Simulation summary

When a neutral Ca-on-Sr antisite in Sr2CaGa2Ge2 in Immm (35-atom cell) is calculated with DFT (PBEsol), the density of electronic states g(E) within roughly 0.4 eV on either side of the Fermi level is 0.334 states/eV per atom.
When the (10-10) surface of ScAgSn in P63mc (11.8 Å film) is calculated with DFT (PBEsol), the density of electronic states g(E) within roughly 0.2 eV on either side of the Fermi level is 0.625 states/eV per atom.
We ran hybrid DFT (HSE06) on CN<sub>2</sub>Ta<sub>2</sub>W in P1 and found that its density of electronic states g(E) within roughly 0.4 eV on either side of the Fermi level is 0.109 states/eV per atom.
When orthorhombic CKNS is calculated with DFT (PBEsol), the cell volume per atom is 20.3 Å³ per atom. When it is measured, the volume is 20.93 Å³/atom (diffraction).
When the (110) surface of TiIr4Al5 in P4/mmm (4.2 Å film) is calculated with DFT (PBEsol), the density of electronic states g(E) within roughly 0.2 eV on either side of the Fermi level is 0.816 states/eV per atom.
When Cr12AlGaGe2 in Fm-3 is calculated with N12, the density of electronic states g(E) within roughly 0.4 eV on either side of the Fermi level is 0.750 states/eV per atom.
When the gamma-zirconium monohydride(101) surface in P4<sub>2</sub>/mmc (10.8 Å film) is calculated with DFT (r2SCAN), the surface energy γ is 1.63 J/m^2.
When a neutral Cu interstitial in In6AlAs5Sb2 in P1 (28-atom cell, from the pure elements) is calculated with PBEsol+D3 (remark: doubtful: it includes the strain energy of another functional's geometry), the E<sub>form</sub> is 1.79 eV.
We ran DFT-LDA on the point defect Pb<sub>Sn</sub> in Ga<sub>3</sub>Pt<sub>4</sub>SnSr<sub>2</sub> in P-4m2 (1 in 4) (remark: doubtful: it includes the strain energy of another functional's geometry) and found that its substitution energy is 0.95 eV.
When the neutral point defect V<sub>Te</sub> (site 1 of 3) in Hg<sub>3</sub>MgTe<sub>4</sub> in Pmn2<sub>1</sub> (32-atom cell) is calculated with optB88-vdW, the computed maximum gap around the Fermi energy is 0.631 eV and the computed gap between the highest occupied and lowest unoccupied levels is 0.631 eV.
We ran DFT (r2SCAN) on the Ag<sub>4</sub>LaMg<sub>5</sub>(110) surface in P4/mmm (9.3 Å film) and found that its density of electronic states g(E) within roughly 0.2 eV on either side of the Fermi level is 0.485 states/eV per atom.
When Mg12RhIn3 in P4/mmm is calculated with DFT (PBEsol), the density of electronic states g(E) within roughly 0.4 eV on either side of the Fermi level is 0.401 states/eV per atom.
We ran DFT (r2SCAN) on the neutral point defect He<sub>i</sub> in Mg<sub>5</sub>Zn<sub>3</sub> in P6<sub>3</sub>/mcm (32-atom cell) and found that its maximum displacement of a host atom from its unrelaxed position is 0.218 Å.
When the neutral point defect V<sub>Ba</sub> in barium indate (Ba<sub>2</sub>In<sub>2</sub>O<sub>5</sub>) in Pmm2 (36-atom cell) is calculated with DFT (PBEsol) (remark: doubtful: the moment doesn't fit the electron count, so bands are partly filled on this k-mesh), the total spin magnetic moment of the cell is 1.556 Bohr magnetons and the highest spin moment of any atom is 0.156 Bohr magnetons.
We ran optB88-vdW on the neutral point defect V<sub>Ag</sub> (site 1 of 2) in Ag<sub>3</sub>AlAu<sub>4</sub> in P4/mmm (32-atom cell, from the pure elements) (remark: doubtful: it includes the strain energy of another functional's geometry) and found that its E<sub>form</sub> is 0.77 eV.
We ran hybrid DFT (HSE06) on the point defect B<sub>C</sub> in CGe<sub>2</sub>La<sub>2</sub>Ru<sub>2</sub> in C2/m (1 in 4) and found that its density of electronic states g(E) within roughly 0.4 eV on either side of the Fermi level is 0.341 states/eV per atom.
When the IrRh<sub>2</sub>Ti<sub>3</sub>(110) surface in P4/mmm (8.2 Å film) is calculated with r2SCAN+D3(BJ), the vacuum work function is 4.37 eV.
When the point defect Sn<sub>Ge</sub> (3-fold site) in Ca<sub>3</sub>Ge<sub>4</sub>Pt<sub>2</sub>Rh<sub>2</sub> in C2/m (1 in 12) is calculated with DFT (PBEsol), the substitution energy is 0.43 eV.
When the point defect Se<sub>P</sub> (site 1 of 6) in AsGa<sub>7</sub>P<sub>6</sub> in Cm (1 in 12) is calculated with hybrid DFT (HSE06) (remark: doubtful: the k-mesh, or the interpolation on it, may be too coarse), the computed maximum gap around the Fermi energy is 1.900 eV.
We ran rev-vdW-DF2 on Mg2CoBr6 in P-31m and found that its cell volume per atom is 25.7 Å³ per atom.
We ran DFT (r2SCAN) on In<sub>4</sub>Si in P-1 and found that its density of electronic states g(E) within roughly 0.4 eV on either side of the Fermi level is 0.404 states/eV per atom and its highest phonon frequency at q = 0 for the cell used in the calculation is 234.9 cm^-1.
When HIOPb in C2/m is calculated with mBEEF, the computed maximum gap around the Fermi energy is 2.683 eV and the computed gap between the highest occupied and lowest unoccupied levels is 2.683 eV.
When the neutral point defect Se<sub>Mo</sub> (site 1 of 3) in Mo<sub>3</sub>NbS<sub>2</sub>Se<sub>6</sub> in Cm (24-atom cell, from the pure elements) is calculated with mBEEF (remark: doubtful: it includes the strain energy of another functional's geometry), the E<sub>form</sub> is 5.47 eV.
When the (010) surface plane of RuUB4 in No. 65 (t_film = 14.0 Å) is calculated with PBEsol+SOC, the density of electronic states g(E) within roughly 0.2 eV on either side of the Fermi level is 1.038 states/eV per atom.